{"compound": "GaAlInN3", "space_group": "P3m1", "system": "neutral Ga vacancy, 24-atom cell", "method": "GGA-PBEsol", "remark": "doubtful: the moment doesn't fit the electron count, so bands are partly filled on this k-mesh", "theoretical largest energy gap near the Fermi level [eV]": 1.172, "theoretical gap between the highest occupied and lowest unoccupied levels [eV]": 0.000}
{"compound": "ordered AlAs0.75Sb0.25", "space_group": "No. 25", "method": "r²SCAN", "unit cell dimension a [Å]": 4.104, "lattice parameter b [Å]": 8.218, "cell length c [Å]": 5.791}
{"compound": "B2 AlRu", "space_group": "No. 221", "system": "neutral aluminum-on-ruthenium antisite defect, 32-atom simulation cell, Al-rich chemical potentials", "method": "GGA-PBEsol", "formation enthalpy [eV]": -1.0}
{"compound": "NbHfO4", "space_group": "No. 59", "system": "(100) slab, film thickness 5.4 Å", "method": "r2SCAN+SOC", "electron work function [eV]": 3.3}
{"compound": "VLiO3", "space_group": "No. 148", "system": "lead replacing lithium, Pb doping level: 25%", "method": "GGA-PBEsol", "unit cell dimension a [Å]": 4.951, "cell length c [Å]": 15.48, "average bond length at the dopant site (6 nearest neighbors) [Å]": 2.485, "volume change per atom [%]": 13.96}
{"compound": "ordered Ge0.5Sn0.5O2", "space_group": "No. 65", "system": "(010) slab, film thickness 13.1 Å", "method": "HSE06@PBE", "theoretical lowest direct band-gap energy E_dir [eV]": 2.583}
{"compound": "YCu", "space_group": "Pm-3m", "system": "La substituting for Y, 3.7% La", "method": "GGA-PBEsol", "unit cell dimension a [Å]": 3.425, "average bond length at the dopant site (8 nearest neighbors) [Å]": 3.040, "volume change per atom [%]": 0.178}
{"compound": "MnNb", "system": "(010)-oriented film, parent-cubic {110} orientation, thickness of about 11 Å, with replacement of the outermost manganese by vanadium", "method": "RPBE", "net spin moment [μB per atom]": 0.1}
{"compound": "GaBSb2", "space_group": "No. 160", "system": "tin replacing antimony (next to 3 B and 1 Ga), 1 of 14 replaced", "method": "GGA-PBEsol", "unit cell dimension a [Å]": 3.958, "cell length c [Å]": 20.17, "average bond length at the dopant site (4 nearest neighbors) [Å]": 2.434, "volume change per atom [%]": -0.846}
{"compound": "In3Sc2YN6", "space_group": "No. 12", "method": "MACE-MPA-0+D3(BJ) (machine-learned potential)", "lowest Γ-point phonon frequency excluding acoustic modes (imaginary reported as negative) [1/cm]": 127.6}
{"compound": "TaBa2LaO6", "space_group": "No. 12", "system": "(010) slab, film thickness 9.1 Å", "method": "MACE-MPA-0 (machine-learned potential)", "surface energy γ [J/m2]": 1.1}
{"compound": "InGa4P5", "space_group": "Cm", "system": "(010) surface, 3.9 Å film", "method": "DFT-LDA", "IP [eV]": 5.8}
{"compound": "rock-salt PbSe", "space_group": "No. 225", "method": "mBJ", "theoretical largest energy gap near the Fermi level [eV]": 1.038, "theoretical gap between the highest occupied and lowest unoccupied levels [eV]": 1.038, "experiment": "band gap 0.27 eV (powder, diffuse reflectance)"}
{"compound": "ZnTe", "method": "GGA-PBE", "mean atomic volume [Å³ per atom]": 29, "experiment": "volume 28.22 Å³/atom (diffraction)"}
{"compound": "ordered In2Sn0.5Ge0.5SiO7", "space_group": "No. 8", "method": "DFT-LDA", "mean atomic volume [Å³ per atom]": 12}
{"compound": "AlInO3", "space_group": "No. 160", "system": "(11-20) slab, film thickness 6.5 Å", "method": "GGA-PBEsol", "surface energy γ [J/m2]": 1.4}